CoRh4Al5 (space group #83)
functional: WC
calculated energy gap: 0.00 eV

GeSc2STe3 (space group #160)
functional: OFR2
density of states within about 0.2 eV of the Fermi energy: 0.255 states/eV per atom

In3Al2AsSb4 (space group R3m), at 0.5 GPa
functional: PET-MAD-S 1.6+D3(BJ) (machine-learned potential)
remark: without LO-TO splitting
top zone-centre optical mode: 359 cm⁻¹

ZnAl2Se4 (space group #111)
functional: DFT (r2SCAN)
mean atomic volume: 23.9 A^3/atom
measured: ZnAl2Se4 (I-4): volume 23.58 Å³/atom (diffraction)

rhombohedral ZnIn2S4 (space group R3m), +1.5% biaxial strain in the (0001) plane, other dimensions held
functional: r2SCAN+D3(BJ)
lowest Γ-point phonon frequency excluding acoustic modes (imaginary reported as negative): 34.39 cm⁻¹

Y2ZrZn (space group #99)
functional: DFT-PBEsol
mean atomic volume: 24.1 A^3/atom

Mg3BN3 (space group #123)
functional: DFT-PBEsol
remark: doubtful
c-axis component of the lattice thermal conductivity tensor at room temperature: 10.38 W m⁻¹ K⁻¹

PdAg (space group P-6m2)
functional: vdW-DF3-opt1
density of states within about 0.2 eV of the Fermi energy: 0.477 states/eV per atom
Fermi-surface average of vF: 6.697 10⁵ m/s

Ca2Sn2AsP (space group #99)
functional: PET-MAD-S 1.6 (machine-learned potential)
bulk modulus K: 46 GPa

WNi3Zn2 (space group #123)
functional: mBEEF
mean atomic volume: 12.0 A^3/atom

WMo2 (space group #2)
functional: DFT (r2SCAN)
unit-cell parameter a: 2.740 Å
cell parameter along the b axis: 5.233 Å
lattice parameter c: 6.870 Å
density: 13.22 g/cc
average nearest-neighbor distance: 2.729 Å
shortest center-to-vertex distance in the Mo coordination polyhedron: 2.729 Å

NaIrF6 (space group #166)
functional: DFT-PBEsol
total magnetic moment per atom: 0.25 μB/atom

Dion–Jacobson phase CsSr2Nb3O10
functional: DFT (r2SCAN)
ΔHf: -3.07 eV atom⁻¹

PdCu2 (space group #12), uniaxially strained by +2.4% along [100]
functional: MACE-MPA-0 (machine-learned potential)
strain energy: 2.245 meV per atom
σ (uniaxial, tension positive): 2.320 GPa

γ-H4NBr (space group #129), uniaxially strained by +0.75% along [100]
functional: HSE06+D3
calculated minimum direct energy gap: 5.647 eV
strain energy: -0.018 meV per atom
σ (uniaxial, tension positive): 0.155 GPa

ZrCo3B (space group #221)
functional: DFT (LDA)
lowest Γ-point phonon frequency excluding acoustic modes (imaginary reported as negative): 125.2 cm⁻¹

Sc3Se2S2 (space group #12)
functional: MACE-MPA-0 (machine-learned potential)
lowest Γ-point phonon frequency excluding acoustic modes (imaginary reported as negative): 84.71 cm⁻¹

As2Se3 (space group P-3m1), +2.4% biaxial strain in the (0001) plane
functional: rVV10
remark: doubtful: the gap is so narrow that the bands may be crossed or inverted
calculated energy gap: 0.14 eV
measured: As2Se3 (P21/c): band gap 1.99 eV (an indirect gap, at 10 K, by electroabsorption, on a single crystal)

Ti2Zr2N3 (space group C2/m)
functional: HISS
density of states within about 0.2 eV of the Fermi energy: 0.275 states/eV per atom

CdZn3Se2Te2 (space group #160), uniaxially strained by +0.75% along [11-20]
functional: DFT-PBEsol
calculated energy gap: 0.00 eV

Ag2Ga2SSe3 (space group #5)
functional: r2SCAN+rVV10
ΔHf: -0.56 eV atom⁻¹

pyrite-type MgO2, ε_biax = -2% in the (001) plane
functional: G0W0+BSE
exciton binding energy (lowest direct state): 3.333 eV
lowest bright exciton energy: 7.747 eV
real part of the complex refractive index at 589 nm with excitonic effects: 1.639

NbPd2 (space group #139)
functional: PET-OMat-S (machine-learned potential)
ΔHf: -0.39 eV atom⁻¹

K2ZnGeO4 (space group I-4)
functional: DFT (r2SCAN)
ε(0): 8.9

In3GaP2Sb2 (space group #8)
functional: DFT (LDA)
ΔHf: -0.14 eV atom⁻¹

L12 TaCo3 (space group #221), ε_biax = +0.75% in the (001) plane
functional: DFT-PBEsol
calculated energy gap: 0.00 eV

Cu2Al2TeSeS2 (space group #1)
functional: SOGGA
me*: 0.19 m₀

CaCd2Al2Se6 (space group #1)
functional: DFT-PBEsol
ε(0): 10.1

KGeO6I (space group P312)
functional: MACE-MPA-0 (machine-learned potential)
mean atomic volume: 15.7 A^3/atom

CdZn3SeTe3 (space group #38)
functional: DFT (r2SCAN)
remark: without LO-TO splitting
top zone-centre optical mode: 192 cm⁻¹

Ba3SrBr4I4 (space group #107)
functional: DFT-PBEsol
calculated energy gap: 3.34 eV

ordered In0.625Ga0.375P (space group #160)
functional: DFT (r2SCAN)
remark: without LO-TO splitting
top zone-centre optical mode: 376 cm⁻¹